Computed values

Within r2SCAN, CuCrS2 (copper chromium disulfide) (R3m, no. 160) ((0001) in-plane biaxial strain of +2%) is found to have a volume per atom of 16.8 Å3/atom. When unstrained CuCrS2 (R3m) is measured, the volume is 16.35 Å³/atom (300 K, diffraction).
ordered W0.5Mo0.5 (Cmme, no. 67) ((001) in-plane biaxial strain of +0.8%) was studied in SevenNet-0 (machine-learned potential), where its volume per atom equals 16.2 Å3/atom.